| Crystal | Space group | Case | experiment | Theory | Remark | Result |
|---|---|---|---|---|---|---|
| orthorhombic Sn4Bi4BaO15 | Cmc21, No. 36 | - | - | r2SCAN | - | formation enthalpy -1.70 eV per atom |
| rock-salt ScN | Fm-3m | - | - | strained cells' levels (r²SCAN, without spin-orbit coupling) | - | electron deformation potential 4.9 eV |
| cubic In4Nb | Im-3m, No. 229 | - | - | r2SCAN | - | volume 27.8 Å3/atom |
| orthorhombic GaCaB3O7 | Cmme, No. 67 | - | - | r2SCAN | - | formation enthalpy -2.69 eV per atom |
| orthorhombic LaOS | Cmce, No. 64 | - | - | r2SCAN | - | ρ 5.29 g/cm3; decomposition energy (negative if stable) -2 meV/atom; E_coh per atom 6.14 eV per atom |
| Ra2Pd2Au | Cmmm | - | - | r2SCAN | - | shear elastic modulus 13 GPa; elastic modulus 35 GPa |
| trigonal Pt2MgBaO6 | P-31m, No. 162 | - | - | r2SCAN | - | calculated bandgap energy 2.70 eV |
| orthorhombic Al3Zn3Ti2 | Pmmm, No. 47 | spin-orbit: if heavy | - | r2SCAN | - | ρph(300 K) along the best-conducting direction (r2SCAN, SOC-corrected where applicable) 8.63 uOhm cm; r2SCAN electrical resistivity anisotropy ratio (max/min, including any SOC correction) 1.20; phonon-limited resistivity at 77 K from the Ziman formula (r2SCAN, including any spin-orbit correction) 0.87 uOhm cm; temperature coefficient of the phonon-limited resistivity at 300 K (r2SCAN, with any spin-orbit correction) 0.400 % per K; electron transport relaxation time τtr at 300 K (Drude model, r2SCAN, incl. any SOC correction) 22.8 fs; plasma frequency (r2SCAN, with any SOC correction) 4.77 eV |
| rhombohedral MgTiB2O6 | R-3, No. 148 | (10-17)-oriented surface | - | r²SCAN+U | - | specific surface energy 1.02 J/m^2 |
| monoclinic BiAsO3 | P21/c, No. 14 | - | - | r²SCAN, of the electrons alone, at long wavelengths | - | linear birefringence 0.098; refractive index n 2.243 |
| Be2GeSiN4 | Pc | - | - | HSE06 | - | calculated min. direct gap 6.11 eV; calculated band gap with SOC 6.07 eV |
| orthorhombic InCu3 | Pmmn, No. 59 | - | - | r²SCAN+rVV10, from the Fermi surface | - | mean free-carrier plasma frequency ωpl 8.21 eV |
| orthorhombic AgNaSb2 | Pna21, No. 33 | temperature: 300 | - | r2SCAN | - | lattice thermal conductivity κL in the c direction at 300 K from the phonon BTE with the r2SCAN functional 1.10 W/mK |
| monoclinic InDyI3Br | P21/c, No. 14 | - | - | r²SCAN+rVV10 | - | dn_avg/dP 97.58 10⁻³ per GPa; maximum stress-optic coefficient 82.8 per TPa; max. AOFM for longitudinal acoustic waves 250.90 10⁻¹⁵ s³/kg; maximum Brillouin figure of merit n⁷p²/(ρv) 2029.6 10⁻⁹ m² s/kg |
| hexagonal RhCuO2 | P63/mmc, No. 194 | - | RhCuO2 (R-3m): volume = 11.71 Å³/atom (diffraction) | r²SCAN+U | - | volume 11.7 Å3/atom |
| rhombohedral Mo2Li3N4 | R-3m, No. 166 | (0001)-oriented surface | - | r2SCAN | - | WF 1.80 eV |
| tetragonal Ti4ScN5 | I4/m, No. 87 | - | - | r2SCAN | - | net magnetization 0.00 μ_B/atom |
| tetragonal ZnCdO2 | I-42d, No. 122 | - | - | r²SCAN+rVV10 | - | formation enthalpy -1.42 eV per atom |
| orthorhombic Ru3YSi2 | Cccm, No. 66 | - | - | r²SCAN+rVV10 | - | volume 15.7 Å3/atom |
| orthorhombic MgSiN2 | - | - | - | DD-r²SCANH | - | difference between the lowest direct and fundamental band gaps (E_dir − Eg) in DD-r2SCANH 0.45 eV |
| monoclinic Ga2Pt2O7 | P2/m, No. 10 | - | - | r2SCAN | - | shear elastic modulus 76 GPa; elastic modulus 202 GPa |
| orthorhombic La3SiO | Pnma, No. 62 | - | - | r2SCAN | - | ρ 6.04 g/cm3; E_coh per atom 5.40 eV per atom; DOS at EF 0.411 per eV per atom |
| triclinic ReMo5LaSe2S6 | P1, No. 1 | - | - | r2SCAN | - | volume 19.4 Å3/atom |
| monoclinic AlFePrNaO6 | P21/m, No. 11 | (111)-oriented surface | - | r2SCAN | 4f levels left out | ionization potential (IP) 5.48 eV |
| monoclinic TiPbSr2O6 | P21/c, No. 14 | - | - | r2SCAN | or more | largest principal effective mass of holes 50 mₑ |
| La2TiNbO3N3 | Pm | - | - | HSE06 | - | formation enthalpy -2.40 eV per atom |
| hexagonal FeCa3N3 | P63/m, No. 176 | - | - | r2SCAN | - | formation enthalpy -0.93 eV per atom |
| K2GeH2 | P-1 | - | - | r2SCAN | - | transparency bandwidth above the lowest plasmon energy 2.05 eV; hyperbolic bandwidth 0.30 eV; C* 7; L* 28; a* value -1; CIELAB b* -7 |
| rhombohedral AlMnCr2V | R3m, No. 160 | - | - | HSE06 | - | calculated bandgap energy 0.48 eV |
| rhombohedral ZnSb2Te | R3m, No. 160 | - | - | HSE06 | - | calculated bandgap energy 0.16 eV |
| rhombohedral ScBi3S6 | R-3, No. 148 | - | - | strained cells' stresses (r²SCAN+rVV10) | - | AMSET input longitudinal modulus 77 GPa |
| monoclinic Sn5AuAg2P6 | Cm, No. 8 | - | - | perturbation theory (r²SCAN) | - | electronic contribution to the dielectric constant as entered in AMSET 17.2 |